Simulation summary

Compound  Symmetry  Case  Functional  Remark  Result  measured
trigonal Pb2La4I3  P-3m1  -  optB86b-vdW  -  sliding energy barrier 1.40 meV/Å²; interlayer sliding barrier (at the harder gap if there are two) 1.40 meV/Å²  -
monoclinic Cu2HgSiTe3S  Cm  -  DFT (r2SCAN)  -  formation energy per atom -0.21 eV atom⁻¹  -
tetragonal Ba3O2(310) surface  I4_1md  -  DFT (r2SCAN)  -  E_surf 0.32 J/m²  -
tetragonal Nb4CoGe  P4/mcc  -  DFT (r2SCAN)  -  volumetric mass density 8.53 g/cm3; E_compound − E_competing phases 34 meV per atom; cohesive energy per atom 5.97 eV atom⁻¹; electronic DOS g(EF) 0.81 per eV per atom  -
trigonal Mg2MnF6  P-31m  -  r2SCAN+rVV10  -  volume 11.3 Å³ per atom  -
scheelite-type praseodymium(III) arsenate(114) surface  -  -  DFT (r2SCAN)  -  E_surf 1.10 J/m²  -
rhombohedral Zr5Al2C3  R-3m  compare: mixture  PBEsol against the same mixture relaxed again  -  PBEsol decomposition energy ΔE_decomp (compound minus competing-phase mixture) 11 meV per atom  -
ScTaO4  C2/m  (001) surface  DFT (r2SCAN)  -  E_surf 0.67 J/m²  -
hexagonal Zr2Fe3Ge  P6_3/mmc  -  DFT-PBEsol  -  area-weighted mean surface energy from the Wulff construction 2.478 J/m²; equilibrium morphology flatness 1.06; crystal elongation from the Wulff construction 1; particle sphericity from the Wulff construction 0.98; formation energy of a 5 nm nanoparticle -0.228 eV atom⁻¹  -
cubic Mn2FeIr  F-43m  -  DFT (r2SCAN)  -  volume 13.6 Å³ per atom  -
Mo2IrB2  Pnnm  (010) surface  DFT (r2SCAN)  -  E_surf 2.87 J/m²  -
orthorhombic RaGe2O5  Cmce  -  derived from a search for surface states (r2SCAN)  -  surface-to-bulk band gap ratio (semilocal DFT) 99 %  -
orthorhombic disilicon dinitride oxide  Cmc2_1  interstitial H  r2SCAN, against HSE06's band edges  -  donor transition level below the conduction band minimum 2.75 eV; deepest defect level measured from the nearest band edge 2.75 eV; acceptor charge transition level referenced to the VBM 3.86 eV; formation energy of H_i⁺ at the VBM -1.12 eV  -
orthorhombic WRh(001) surface  Pmma  -  DFT (r2SCAN)  -  E_surf 2.38 J/m²  -
Y3Se2  Pnma  -  DFT (r2SCAN)  -  volume 24.6 Å³ per atom  -
cubic perovskite strontium titanium oxide  -  -  DD-r2SCANH with spin-orbit coupling  -  lowest direct band-to-band transition energy minus band gap in DD-r2SCANH 0.34 eV  -
tetragonal ordered CuIn0.5Al0.5S2  I-4  -  the study of doping limits (r2SCAN, against HSE06's band edges)  -  n-type Fermi-level limit below EC 0.48 eV; p-type doping limit relative to the valence band maximum -0.09 eV; lesser of the p-type doping limit above EV and the n-type doping limit below EC -0.09 eV  -
Ca2CdP2  Cmc21  -  DFT (r2SCAN)  -  volume 23.8 Å³ per atom  volume = 23.95 Å³/atom (296 K, diffraction)
vysotskite (palladium(II) sulfide)  -  (121)-oriented surface  DFT (r2SCAN)  on (121), with the saddle 0.01 eV below the gas  r2SCAN activation energy for H2O dissociation from the gas phase 0.00 eV  -
SbS2  C2/m  -  hybrid DFT (HSE06)  -  calculated band gap 1.62 eV  -
tetragonal BaLa2ZnO5  I4/mcm  -  DD-r2SCANH with spin-orbit coupling  -  calculated band gap 5.46 eV  optical gap = 4.7 eV (roughly, from a Tauc plot for an indirect gap, at an unstated temperature, by diffuse reflectance, on a powder)
aluminum arsenide(110) surface  -  -  r2SCAN+rVV10  -  depth of the conduction band minimum below the vacuum level in semilocal DFT 3.86 eV; ionisation potential from a semi-local functional 5.61 eV  AlAs (F-43m): electron affinity = 3.5 eV (300 K), ionisation energy = 6 eV
orthorhombic Gd3NiSi2  Pnma  -  DFT (r2SCAN)  -  modulus of elasticity in shear 42 GPa; Young's modulus 107 GPa  -
orthorhombic Tb2CuGe3  Fmmm  -  DFT (r2SCAN)  -  volume 19.9 Å³ per atom  -